DFT results

* Hf2Cl7 (C2, no. 5): r²SCAN+rVV10 (remark: without LO-TO splitting) highest phonon wavenumber at q = 0 (without LO–TO splitting) 370 cm⁻¹
* HfOF2 (P4/mmm, no. 123): r2SCAN (remark: without LO-TO splitting) highest phonon wavenumber at q = 0 (without LO–TO splitting) 527 cm⁻¹
* Rb2TiAs2 (Ibam, no. 72): r²SCAN+rVV10 (remark: without LO-TO splitting) highest phonon wavenumber at q = 0 (without LO–TO splitting) 374 cm⁻¹
* LiZnVO4 (Cmcm, no. 63): r2SCAN (remark: without LO-TO splitting) highest phonon wavenumber at q = 0 (without LO–TO splitting) 894 cm⁻¹
* Tl2WO4 (P-3m1): r2SCAN (remark: without LO-TO splitting) highest phonon wavenumber at q = 0 (without LO–TO splitting) 944 cm⁻¹
* La2SiO4I2 (P21/c, no. 14): r²SCAN+D4 (remark: without LO-TO splitting) highest phonon wavenumber at q = 0 (without LO–TO splitting) 1015 cm⁻¹
* BaPbF4 (R-3m, no. 166): HSE06 (remark: without LO-TO splitting) highest phonon wavenumber at q = 0 (without LO–TO splitting) 292 cm⁻¹
* anti-K2NiF4-type Sr4P2O: r2SCAN (remark: without LO-TO splitting) highest phonon wavenumber at q = 0 (without LO–TO splitting) 379 cm⁻¹
* NaAlF4 (P21/c, no. 14): r2SCAN (remark: without LO-TO splitting) highest phonon wavenumber at q = 0 (without LO–TO splitting) 727 cm⁻¹
* hexagonal LiZnSb (P63mc, no. 186): r2SCAN (remark: without LO-TO splitting) highest phonon wavenumber at q = 0 (without LO–TO splitting) 262 cm⁻¹
* TlCl (Fm-3m, no. 225): r2SCAN (remark: without LO-TO splitting) highest phonon wavenumber at q = 0 (without LO–TO splitting) 75 cm⁻¹ [experiment: TlCl (Pm-3m): zone-centre TO phonon = 63 cm⁻¹ (infrared reflectivity oscillator fit)]
* ZrO(ClO2)2 (P4bm, no. 100): r²SCAN+rVV10 (remark: without LO-TO splitting) highest phonon wavenumber at q = 0 (without LO–TO splitting) 895 cm⁻¹
* Na2LiVS4 (I-42m, no. 121): r2SCAN (remark: without LO-TO splitting) highest phonon wavenumber at q = 0 (without LO–TO splitting) 466 cm⁻¹
* Th3Si(P2O7)4 (P1, no. 1): r2SCAN (remark: without LO-TO splitting) highest phonon wavenumber at q = 0 (without LO–TO splitting) 1291 cm⁻¹
* Na4Ba5W7O28 (P-4, no. 81): r2SCAN (remark: without LO-TO splitting) highest phonon wavenumber at q = 0 (without LO–TO splitting) 939 cm⁻¹
* Zn(SeCN)2 (P41212): r2SCAN (remark: without LO-TO splitting) highest phonon wavenumber at q = 0 (without LO–TO splitting) 2204 cm⁻¹
* ZrTiO4 (Pc): r2SCAN (remark: without LO-TO splitting) highest phonon wavenumber at q = 0 (without LO–TO splitting) 862 cm⁻¹ [experiment: ZrTiO4 (zirconium titanate, Zr/Ti disordered, Pbcn): highest zone-centre phonon = 790 cm⁻¹ (powder, Raman spectroscopy)]
* orthorhombic CaCl2 (Pnnm, no. 58): r²SCAN+rVV10 (remark: without LO-TO splitting) highest phonon wavenumber at q = 0 (without LO–TO splitting) 255 cm⁻¹
* TiSn6F16 (C2/c, no. 15): r²SCAN+rVV10 (remark: without LO-TO splitting) highest phonon wavenumber at q = 0 (without LO–TO splitting) 604 cm⁻¹
* HfS2 (Pnma, no. 62): r²SCAN+rVV10 (remark: without LO-TO splitting) highest phonon wavenumber at q = 0 (without LO–TO splitting) 374 cm⁻¹ [experiment: HfS2 (1T, P-3m1): highest zone-centre phonon = 337.4 cm⁻¹ (single crystal, 300 K, Raman scattering)]
* tetragonal davemaoite (CaSiO3): r2SCAN (remark: without LO-TO splitting) highest phonon wavenumber at q = 0 (without LO–TO splitting) 916 cm⁻¹
* gasparite-(La) (LaAsO4): r2SCAN (remark: without LO-TO splitting) highest phonon wavenumber at q = 0 (without LO–TO splitting) 866 cm⁻¹
* Ta2O4ICl (Amm2, no. 38): r²SCAN+rVV10 (remark: without LO-TO splitting) highest phonon wavenumber at q = 0 (without LO–TO splitting) 842 cm⁻¹
* Li3BiSe2Br2 (R-3m): r²SCAN+D4 (remark: without LO-TO splitting) highest phonon wavenumber at q = 0 (without LO–TO splitting) 330 cm⁻¹
* TlAgTiTe3 (P21/m, no. 11): r2SCAN (remark: without LO-TO splitting) highest phonon wavenumber at q = 0 (without LO–TO splitting) 244 cm⁻¹
* LiBiSe2 (Fdd2): r²SCAN+rVV10 (remark: without LO-TO splitting) highest phonon wavenumber at q = 0 (without LO–TO splitting) 190 cm⁻¹
* Ge4Si (I41/a): r²SCAN+rVV10 (remark: without LO-TO splitting) highest phonon wavenumber at q = 0 (without LO–TO splitting) 399 cm⁻¹
* gudmundite (FeSbS): r2SCAN (remark: without LO-TO splitting) highest phonon wavenumber at q = 0 (without LO–TO splitting) 413 cm⁻¹
* PbCuScS3 (Cmcm): r²SCAN+rVV10 (remark: without LO-TO splitting) highest phonon wavenumber at q = 0 (without LO–TO splitting) 312 cm⁻¹
* UO2(SO3) (P21/m, no. 11): r2SCAN (remark: without LO-TO splitting) highest phonon wavenumber at q = 0 (without LO–TO splitting) 989 cm⁻¹
* Ba2HfZrO6 (P4/mmm): r2SCAN (remark: without LO-TO splitting) highest phonon wavenumber at q = 0 (without LO–TO splitting) 727 cm⁻¹
* ZnS (P3m1, no. 156): r2SCAN (remark: without LO-TO splitting) highest phonon wavenumber at q = 0 (without LO–TO splitting) 343 cm⁻¹ [experiment: ZnS (F-43m): highest zone-centre phonon = 277 cm⁻¹ (Raman scattering at room temperature)]